Simulation summary

Calculations on a sheet of GeSc2Se4 (+1.5% biaxial strain in its plane) with r²SCAN+rVV10 (remark: doubtful) yield a conduction band minimum below the vacuum level of 4.94 eV.
With PBEsol, we obtain for TiVCSi (space group R3m) a formation enthalpy of -0.64 eV per atom.
With PBE, we obtain for TaNb2CN2 (space group Cm, monoclinic) an atomic volume of 11.1 Å³ per atom.
Calculations on Ti3Co3SiGe2 (space group P-6, hexagonal) with PBEsol yield a D(E) averaged from about 0.4 eV below to about 0.4 eV above EF of 0.796 states/eV per atom, a spin polarisation in the vicinity of the Fermi level of 0.63 % and a max. atomic spin moment ms of 0.044 μ_B.
With HSE06@PBE, we obtain for BaAl2SnO6 (space group R32, rhombohedral) a theoretical band gap Eg of 1.81 eV.
Calculations on Sn2S3Se (space group Pmc2_1, orthorhombic) with r²SCAN+D3(BJ) (remark: doubtful) yield a direction-averaged hole mass mh (harmonic mean) of 0.804 m_e.
In the lab, PrVO3 (P21/c) shows an ordered moment of 1.62 μB (single crystal, for Pr, 10 K, single-crystal neutron diffraction). Calculations on PrVO3 (space group Pm-3m, cubic) with PBEsol+U (remark: doubtful: the cell isn't fully relaxed) yield a D(E) averaged from about 0.2 eV below to about 0.2 eV above EF of 1.528 states/eV per atom, a spin polarisation in the vicinity of the Fermi level of 75.39 % and a max. atomic spin moment ms of 2.144 μ_B.
With r²SCAN+SOC, we obtain for Pb2SnTiO6 (space group Fm-3m, cubic) an average electron effective mass of 0.31 m_e.
With PBEsol, we obtain for Sn2AlTaO6 (space group P4/mmm, tetragonal) (remark: doubtful) an average electron effective mass of 0.39 m_e.
With SevenNet-0 (machine-learned potential), we obtain for TaNbCo4 (space group P-6m2, hexagonal) a lowest optical phonon frequency at Γ (imaginary shown as negative) of 37.33 1/cm.
With PBEsol, we obtain for HfZr2SiO8 (space group C222, orthorhombic) (remark: doubtful) a direction-averaged hole mass mh (harmonic mean) of 3.273 m_e.
Calculations on cubic Gd2O3 with HSEsol yield a max. atomic spin moment ms of 6.869 μ_B.
With PBEsol, we obtain for Ta3Zr2C3Si2 (space group R3m) a D(E) averaged from about 0.2 eV below to about 0.2 eV above EF of 0.512 states/eV per atom.
Calculations on MoCo2Al (space group Fm-3m, cubic) with PBEsol yield a D(E) averaged from about 0.2 eV below to about 0.2 eV above EF of 1.049 states/eV per atom, a ⟨vF⟩ of 2.231 10⁵ m/s, a spin polarisation in the vicinity of the Fermi level of -12.94 % and a max. atomic spin moment ms of 0.981 μ_B.
Measurements on Mn (I-43m) find a bulk modulus of 118 GPa (293 K). Calculations on Mn (space group Im-3m, cubic) with PBEsol yield a bulk elastic modulus of 243 GPa.
With r2SCAN, we obtain for Cu2AlGaO4 (space group Imm2) (+0.5% biaxial strain in the (001) plane) a maximum distance from Cu to its first-shell neighbors of 1.873 Å and a strain along the (001) plane normal of -0.325 %.